Within r2SCAN+D4+SOC, the (10-10) AuBi2Sb surface in R-3m, #166 (7.4 Å thick) (remark: doubtful: it includes the strain energy of another functional's geometry) is found to have a surface energy per unit area of 0.46 J/m². Within GGA-PBEsol, a Cu substitutional on Mg (Cu_Mg) in ordered Mg0.25Zn0.75O in Cmcm, #63 (1 in every 4 substituted) (remark: doubtful) is found to have a calculated max. energy gap near EF of 0.459 eV. Experiment gives Mg0.25Zn0.75O (alloy, P63mc) a band gap of 3.83 eV (film, optical absorption). Within DFT-LDA, an Al substitutional on Sn (Al_Sn) in MgTl2SnTe4 in I-42m, #121 (1 in every 4 substituted) (remark: doubtful: it includes the strain energy of another functional's geometry) is found to have a substitution energy E_sub of -0.54 eV. RhIn2 in I4/mcm was studied in GGA-PBEsol (remark: without LO-TO splitting), where its ω_max(Γ) equals 229 1/cm. Within HISS, the (110) surface plane of barium vanadium trisulfide (BaVS3) in Cmc21, #36 (23.0 Å thick) is found to have a largest on-site spin moment of 1.157 Bohr magnetons. A neutral Mg vacancy (V_Mg) (11-fold site) in Mg4In2N in I41/amd, #141 (periodic cell with 28 atoms) was studied in GGA-PBEsol, where its near-Fermi-level density of states (DOS, window half-width ≈ 0.4 eV) equals 0.267 states/eV per atom. The (010) surface of Pb4SSeTe2 in C2/m (6.6 Å film) was studied in GGA-PBEsol, where its surface energy per unit area equals 0.54 J/m². Within HSE12, Ca3Au2Ga7 in C2/m, #12 is found to have a near-Fermi-level density of states (DOS, window half-width ≈ 0.4 eV) of 0.274 states/eV per atom. Within BLYP, Co3NiCu2 in Pm, #6 is found to have a magnetic moment of 0.93 μ_B/atom. PbSn2HgSe4 in P2/m, #10 was studied in PET-OMat-S (machine-learned potential), where its atomic volume equals 27.6 Å³/atom. Within r2SCAN meta-GGA, La2Pd2Cu in Immm, #71 is found to have a softest optical mode frequency at q = 0 (negative if unstable) of 75.42 1/cm. A neutral F interstitial (F_i) in cadmium iron oxide (CdFe2O4) in I41/amd, #141 (pure-element reservoirs, 28-atom supercell) was studied in DFT-LDA (remark: doubtful: it includes the strain energy of another functional's geometry), where its E_form equals -1.60 eV. the (100) Rb2NiH4 surface in I4/mmm, #139 (14.6 Å thick) was studied in HSE06 hybrid DFT, where its ionisation energy equals 4.42 eV. A Zn substitutional on Ag (Zn_Ag) in Ni2AgIn3 in Cmmm, #65 (1 in every 6 substituted) was studied in OFR2, where its near-Fermi-level density of states (DOS, window half-width ≈ 0.4 eV) equals 0.454 states/eV per atom. Within r2SCAN+rVV10, Co2Ga2Sn in P-3m1, #164 is found to have a formation energy of -0.06 eV per atom. Within HSEsol, Ag substituting for Zn (site 3 of 3) in Y2Au3Zn4Al in P-4m2 (1 in 16) is found to have a near-Fermi-level density of states (DOS, window half-width ≈ 0.4 eV) of 0.396 states/eV per atom. Within SevenNet-0 (machine-learned potential), Ba5Ca in P-62m, #189 is found to have an atomic volume of 60.6 Å³/atom. A Tl substitutional on Cd (Tl_Cd) (site 5 of 5) in Cd5ZnSe5Te in Pmm2, #25 (1 in every 10 substituted) was studied in WC, where its calculated occupied-unoccupied gap equals 0.000 eV. Fr2As3 in Fmmm was studied in MN12-SX, where its calculated electronic band gap equals 0.67 eV. Pd8Cd3Ga in P1, #1 was studied in PET-OMat-S (machine-learned potential), where its bulk elastic modulus equals 124 GPa. A Bi substitutional on S (Bi_S) (next to 3 Mo) in ordered W0.5Mo0.5S2 in P-6m2, #187 (1 in every 16 substituted) was studied in AK13, where its calculated max. energy gap near EF equals 0.774 eV and its calculated occupied-unoccupied gap equals 0.000 eV. Measurements on undoped W0.5Mo0.5S2 (alloy, P63/mmc) find a band gap of 1.4 eV (photoluminescence at ambient conditions). Within DFT-LDA, ordered Ta0.5Nb0.5P2 in P1, #1 is found to have a calculated electronic band gap of 0.00 eV. Within optB88-vdW, the (100) K2MgH4 surface in I4/mmm, #139 (10.0 Å thick) is found to have an ionisation energy of 3.66 eV. the (110) RbKNaSb surface in F-43m, #216 (14.4 Å thick) was studied in HSE06 hybrid DFT, where its calculated electronic band gap equals 0.82 eV. A vanadium substitutional on Mn in MnPtSe4 in C2/m, #12 (1 in every 6 substituted) was studied in HSE12 (remark: not the ground state; doubtful: the moment doesn't fit the electron count, so bands are partly filled on this k-mesh), where its calculated occupied-unoccupied gap equals 0.000 eV, its total spin magnetic moment of the cell equals 16.75 Bohr magnetons and its largest on-site spin moment equals 3.907 Bohr magnetons. the (100) LaIrAl3 surface in I4mm, #107 (10.7 Å thick) was studied in r2SCAN meta-GGA, where its surface energy per unit area equals 1.42 J/m². Within GGA-PBEsol, the (100) TeSe5 surface in C2, #5 (10.5 Å thick) is found to have a surface energy per unit area of 0.36 J/m². A neutral Mo vacancy in ZrV4Mo in F-43m (24-atom cell) was studied in vdW-DF3-opt2, where its near-Fermi-level density of states (DOS, window half-width ≈ 0.4 eV) equals 1.361 states/eV per atom. TaWS4 in Pmma, #51 was studied in rVV10, where its near-Fermi-level density of states (DOS, window half-width ≈ 0.4 eV) equals 0.466 states/eV per atom, its arithmetic mean of the Voigt and Reuss shear moduli equals 32.32 GPa, its Young's modulus (Voigt–Reuss–Hill average) equals 81.66 GPa, its Γ-point frequency of the computational cell's topmost phonon branch equals 387.8 1/cm and its Poisson's ratio (Voigt–Reuss–Hill average) equals 0.264. A neutral O vacancy (V_O) (next to 1 Ti and 1 Zr) in Pb3Zr2TiO9 in P3m1, #156 (pure-element reservoirs, 30-atom supercell) was studied in DFT-LDA (remark: doubtful: it includes the strain energy of another functional's geometry), where its E_form equals 5.10 eV. A thin film exposing the (10-11) face of PtAg (~9 Å thick ({20-21} of the parent hexagonal lattice), outermost Ag replaced by Au) was studied in HSE06 hybrid DFT, where its calculated electronic band gap equals 0.00 eV. Within r2SCAN meta-GGA, a neutral F vacancy (site 2 of 3) in a sheet of MgV2O2F8 (26-atom cell) is found to have a vertical distance between the top and bottom atoms of 6.254 Å, a mean outward relaxation of the nearest neighbours around the defect of 0.092 Å and a max. displacement of host atoms of 1.022 Å.